[optB88-vdW] Ir3Co4Rh (space group P4mm): net magnetic moment = 0.77 μB/atom
[DFT (r2SCAN)] SrEu2Al6Ge6 (space group P-31m) (remark: doubtful: it includes the strain energy of another functional's geometry): formation energy = -0.50 eV/atom
[DFT-PBEsol] KAg2AuS2 (space group C2/c): formation energy = -0.40 eV/atom
[sX-LDA] C10H8Br2Cl2N2Pd (space group P-1), external pressure of 0.5 GPa (remark: doubtful): mean electron effective mass = 5.00 m_e
[DFT-PBEsol] beta-BiFeO3 (space group Pnma), at 6 GPa (remark: not the ground state): density of states within about 0.4 eV of the Fermi level = 0.641 states/eV per atom, spin polarisation near the Fermi level = -59.24 %, largest spin moment on one atom = 2.538 μB; vs expt.: BiFeO3 (R3c) at ambient pressure: ordered moment = 3.75 μB (for Fe)
[vdW-DF-cx] Y4CoRhPd (space group P2/m) (remark: doubtful: it includes the strain energy of another functional's geometry): formation energy = -0.52 eV/atom
[HISS] Ni8As2P (space group C2/m), -1.6% biaxial strain in the (001) plane: calculated band gap = 0.00 eV
[SOGGA11] Ti3SbO2 (space group P-3m1), external pressure of 3 GPa: volume = 13.0 Å³/atom
[HSE06+D3(BJ)] cyclodecasulfur (S) (space group C2/c): calculated smallest direct gap = 3.136 eV
[MACE-MPA-0 (machine-learned potential)] CaCoNi2Ga4 (space group R-3m), -0.75% (10-10) biaxial strain: volume = 15.8 Å³/atom
[TM] FeRh3 (space group P63/mmc) (remark: not the ground state): net magnetic moment = 0.90 μB/atom
[DFT (LDA)] lead metastannate (space group R-3) (remark: doubtful: it includes the strain energy of another functional's geometry): energy relative to the Fd-3m structure = -122.9 meV/atom
[SevenNet-l3i5 (machine-learned potential)] Co4Pt3Ni (space group Immm): volume = 12.6 Å³/atom
[hybrid DFT (HSE06)] Pt8Al (space group I4/mmm): calculated band gap = 0.00 eV
[GLLB-SC] ZrPt2S6 (space group C2/m), uniaxial strain ε = -1.5% along [010]: calculated smallest direct gap = 2.019 eV
[AM05] Ba2Sr2Zn (space group I4/mmm), uniaxial strain ε = +0.75% along [100]: volume = 40.6 Å³/atom
[hybrid DFT (HSE06)] Cu9In2Ge (space group P4/mmm), +1% (110) biaxial strain: volume = 13.9 Å³/atom
[DD-r2SCANH] Sr2SnH8 (space group C2/m): calculated smallest direct gap = 4.465 eV
[hybrid DFT (HSE06)] Fe2Rh8Zn2SnPb3 (space group I4/mmm), +1.6% uniaxial strain along [001], other dimensions held: calculated band gap = 0.00 eV
[SCAN] NaGeBiTe3 (space group P3m1): mean electron effective mass = 0.18 m_e
[hybrid DFT (HSE06)] InB3N2P2 (space group Pmm2), +1.5% (010) biaxial strain: calculated smallest direct gap = 0.819 eV, median energy of the optical transitions = 2.738 eV
[DFT (r2SCAN)] LaNiO2 (space group P4/mmm), at 15 GPa: lattice constant a = 3.858 Å, lattice constant c = 3.256 Å, density = 7.867 g/cm³, mean distance to the nearest neighbour = 2.078 Å, shortest distance from La to its first shell of neighbours = 2.524 Å, longest distance from La to its first shell of neighbours = 2.524 Å; vs expt.: LaNiO2 (infinite-layer tetragonal, P4/mmm) at ambient pressure: a = 3.958, c = 3.363 Å (300 K, powder XRD)
[r2SCAN+D3(BJ)] C8H10N2O3 (space group Cc), external pressure of 2 GPa (remark: without LO-TO splitting): highest zone-center phonon frequency = 3300 cm-1
[DFT (r2SCAN)] Y2AuCu (space group Fm-3m): bulk modulus = 86 GPa